With DFT (r2SCAN), we obtain for K4CdP2 (space group R-3m, no. 166) (+1.6% uniaxial strain along [11-20]) a lattice parameter a of 5.685 Å, a c of 27.04 Å, a density ρ of 2.155 g/cm³, an avg. NN distance rNN of 2.908 Å, a shortest bond length from K to its first coordination sphere of 3.229 Å and a distance from potassium to the furthest atom in its first coordination sphere of 3.992 Å. When unstrained K4CdP2 (R-3m) is measured, a = 5.681 Å (single crystal, single-crystal X-ray diffraction).
With PBE+U, we obtain for VIn3O6 (space group R3) a total magnetic moment per atom of 0.20 μB/atom.